Computed values

Q: What does PBEsol+DMFT give for Pd₃In (space group Pm3̄m) (under uniaxial strain of +0.8% in the [110] direction)?
A: The largest paramagnetic-state d-shell local moment at long times is 0.033 Bohr magnetons, the largest instantaneous d-shell magnetic moment is 0.676 Bohr magnetons and the quasiparticle mass enhancement is 1.055.

Q: What does SevenNet-0 (machine-learned potential) give for Ba₂BiSbO₆ (space group R3̄) (under 2 GPa)?
A: The mean atomic volume is 16.0 A^3/atom.
As measured, Ba2BiSbO6 (R-3) at ambient pressure has a volume of 15.66 Å³/atom (diffraction).

Q: What does SCAN0 give for MgHfN₂ (space group R3̄m) (under 10 GPa)?
A: The computed bandgap is 3.16 eV.

Q: What does MACE-MPA-0 (machine-learned potential) give for HfTiPd (space group P4/nmm) (at the lattice parameters of HfTiCu) (remark: without LO-TO splitting)?
A: The highest-frequency Γ mode without LO–TO splitting is 292 cm-1.

Task: estimate the HSE06 result for ordered TaNbVAs₀.₅P₂.₅ (space group Cm) (remark: doubtful: it includes the strain energy of another functional's geometry).
Answer: formation energy per atom -0.99 eV per atom

Task: estimate the r2SCAN result for GaIn2BP4 (space group Pm).
Answer: mean atomic volume 20.2 A^3/atom

Task: estimate the PBEsol result for Ti₂Ta₃VC₄ (space group C2) (remark: doubtful: it relaxed to a cell whose proportions differ from the given one's by over 8%).
Answer: aggregate compressional wave velocity VP 6.261 km s⁻¹, transverse sound velocity vt of the polycrystalline aggregate 3.586 km s⁻¹ and θD from the mean sound velocity 516.5 K

Q: What does PBEsol give for InAl4N5 (space group Imm2) (-3% biaxial strain in the (001) plane, other dimensions held)?
A: The computed Eg (direct) is 2.396 eV.
As measured, Al0.8In0.2N (alloy, P63mc) has a band gap of 4.44 eV (film, in the basal plane, 300 K, spectroscopic ellipsometry).